Benchmark for rock-salt HoN

### Net moment
| source | value | notes |
|---|---|---|
| experiment | 4.6 μB | saturation moment per atom, 0 K |
| WC | 2.034 μB/atom | calculated |
| DFT (PBE) | 2.002 μB/atom | calculated |
| DFT (PBEsol) | 2.002 μB/atom | calculated |
| DFT-LDA | 2.001 μB/atom | calculated |
| r²SCAN+rVV10 | 2 μB/atom | calculated |

### Lattice constant a
| source | value | notes |
|---|---|---|
| experiment | 4.865 Å | powder |
| experiment | 4.875 Å | NaCl type |
| experiment | 4.87 Å | powder |
| RPBE | 4.913 Å | calculated |
| r²SCAN+D4 | 4.839 Å | calculated |
| r²SCAN+D3 | 4.835 Å | calculated |
| revPBE | 4.903 Å | calculated |
| DFT-LDA | 4.778 Å | calculated |
| DFT (PBEsol) | 4.78 Å | calculated |
| DFT (PBE) | 4.876 Å | calculated |
| PBE+D3 | 4.839 Å | calculated |
| HSE06+D3 | 4.8 Å | calculated |
| DFT (r2SCAN) | 4.85 Å | calculated |
| vdW-DF3-opt2 | 4.842 Å | calculated |
| MS2 | 4.827 Å | calculated |
| PBE0 | 4.85 Å | calculated |
| hybrid DFT (HSE06) | 4.849 Å | calculated |

### Volume
| source | value | notes |
|---|---|---|
| experiment | 14.47 Å³/atom | diffraction |
| experiment | 14.44 Å³/atom | diffraction |
| optB86b-vdW | 14.24 Å³/atom | calculated |
| BEEF-vdW | 14.59 Å³/atom | calculated |
| DFT (PBE) | 14.49 Å³/atom | calculated |
| revPBE | 14.73 Å³/atom | calculated |
| vdW-DF3-opt2 | 14.19 Å³/atom | calculated |
| hybrid DFT (HSE06) | 14.25 Å³/atom | calculated |
| BLYP | 14.96 Å³/atom | calculated |
| MS2 | 14.06 Å³/atom | calculated |
| rev-vdW-DF2 | 14.25 Å³/atom | calculated |
| AM05 | 14 Å³/atom | calculated |
| DFT-LDA | 13.64 Å³/atom | calculated |
| PBE0 | 14.26 Å³/atom | calculated |
| DFT (PBEsol) | 13.65 Å³/atom | calculated |
| DFT (r2SCAN) | 14.28 Å³/atom | calculated |